## hexagonal LiMg in No. 187, superlattice with 3/3 periodicity
LDA results
density of electronic states g(E) within roughly 0.4 eV on either side of the Fermi level: 0.426 states/eV per atom

## trigonal MoVTeSSe2 in No. 156, superlattice with 1/1 periodicity
LDA results
net magnetic moment μ: 0.12 μB per atom

## hexagonal ordered Hf0.5Zr0.5N in No. 187
r2SCAN results
remark: doubtful: it includes the strain energy of another functional's geometry
formation energy per atom: -1.96 eV/atom

## InGaSeTe, two-dimensional structure, 180°-twisted bilayer, Se-on-Te stacking
LDA results
remark: doubtful
valence band maximum below the vacuum level: 4.96 eV

## tetragonal MgZnCd2O4 in No. 115, superlattice with 1/1 periodicity
WC results
hole conductivity effective mass (directional harmonic mean): 0.323 m0
Hill-averaged shear modulus GH: 21.92 GPa
VRH Young's modulus: 61.87 GPa
C11: 168.9 GPa
C12: 70.86 GPa
C13: 109.7 GPa

## trigonal HfZrCN in No. 156
r2SCAN results
a: 3.205 angstrom
unit-cell edge length c: 5.531 angstrom
ρ_calc: 9.981 g/cm3
mean nearest-neighbor separation: 2.296 angstrom
average nearest-neighbor distance around Zr (CN = 6): 2.323 angstrom

## Ti2Te2P, two-dimensional structure, bilayer, 180° twist, Te on top of Te
SCAN results
density of electronic states g(E) within roughly 0.2 eV on either side of the Fermi level: 0.406 states/eV per atom

## monoclinic TiW2VC2 in No. 6
PBE results
formation energy per atom: -0.42 eV/atom

## triclinic HfSnCl8 in No. 2, superlattice with 2/2 periodicity
HSE06@PBE results
calculated band gap: 3.92 eV

## In2SeS, sheet, two layers, parallel, Se over S
HSE06 results
remark: doubtful
valence band maximum below the vacuum level: 6.66 eV

## monoclinic HfZrTaNbS8 in No. 10, superlattice with 1/1 periodicity
LDA results
remark: doubtful
density of electronic states g(E) within roughly 0.4 eV on either side of the Fermi level: 0.374 states/eV per atom

## tetragonal MnFePtNi in No. 99
PBE results
density of electronic states g(E) within roughly 0.4 eV on either side of the Fermi level: 0.913 states/eV per atom
spin polarization around the Fermi energy: -24.33 %
maximum local spin moment: 3.283 μ_B

## tetragonal SnPbSeTe in No. 123
MS2 results
volume: 30.1 Å3/atom

## MoSeTe, sheet, two layers, parallel, Se over Te
HSE06 results
remark: doubtful
valence band maximum below the vacuum level: 4.52 eV

## Bi2Te2Se, sheet, two layers, parallel, Te over Se
HSE06 results
valence band maximum below the vacuum level: 5.29 eV

## HfMoCN in P-3m1, 2 + 2 superlattice
PBE results
ρ_calc: 10.84 g/cm3
mean nearest-neighbor separation: 2.241 angstrom
a: 3.058 angstrom
unit-cell edge length c: 11.37 angstrom
average nearest-neighbor distance around N (CN = 6): 2.265 angstrom
average nearest-neighbor distance around C (CN = 6): 2.268 angstrom

## TiSeTe, two-dimensional structure, parallel-stacked bilayer, Se on top of Te
LDA results
density of electronic states g(E) within roughly 0.2 eV on either side of the Fermi level: 0.443 states/eV per atom
interlayer binding energy of the bilayer: 0.136 J/m2

## YHfC4 in Pmmm
MS2 results
remark: doubtful: it includes the strain energy of another functional's geometry
formation energy per atom: 0.30 eV/atom

## TiSe2, sheet, two layers, turned 180°, Se over Se
PBE+D3(BJ) results
conduction band minimum below the vacuum level: 5.62 eV

## MoTe2, sheet, two layers, parallel, Te over a hollow
LDA results
remark: doubtful
valence band maximum below the vacuum level: 4.90 eV

## BiSbSeTe2, two-dimensional structure, parallel-stacked bilayer, Te on top of Se
HSE06 results
calculated minimum direct band gap: 0.752 eV

## zinc-blende aluminum arsenide in No. 216
GFN1-xTB (tight binding) results
volume: 21.7 Å3/atom
measured: volume = 22.67 Å³/atom (diffraction)

## InSe (indium monoselenide), two-dimensional structure, parallel bilayer, Se-on-Se stacking
PBE+D3(BJ) results
interlayer binding energy of the bilayer: 0.184 J/m2

## monoclinic PdNiTe4 in No. 10
LDA results
remark: doubtful: it includes the strain energy of another functional's geometry
formation energy per atom: -0.32 eV/atom

## YAl2Ge2 in P-3m1
PET-OMat-S (machine-learned potential) results
formation energy per atom: -0.42 eV/atom

## cubic BaSrHf2O6 in No. 225
HSE06@PBE results
calculated band gap: 5.47 eV

## monoclinic ZrTaGe2Si2 in No. 3, superlattice with 2/2 periodicity
PET-MAD-S 1.6 (machine-learned potential) results
formation energy per atom: -0.41 eV/atom

## CsO in Immm
PBEsol results
formation energy per atom: -1.13 eV/atom
measured: formation enthalpy = -120.5 kcal/mol for Cs2O2

## monoclinic Li4BaNaSi2 in No. 11, superlattice with 2/2 periodicity
PET-MAD-S 1.6 (machine-learned potential) results
remark: doubtful: it relaxed to a cell whose proportions differ from the given one's by over 8%
bulk modulus B0: 24 GPa

## tetragonal ordered SrSe0.5S0.5 in No. 123, superlattice with 1/1 periodicity
HSE06@PBE results
calculated band gap: 3.34 eV

## Na2GeO3 in Cmc21
LDA results
formation energy per atom: -2.07 eV/atom

## hexagonal InGaO3 in No. 194
MACE-MPA-0+D3(BJ) (machine-learned potential) results
formation energy per atom: -1.96 eV/atom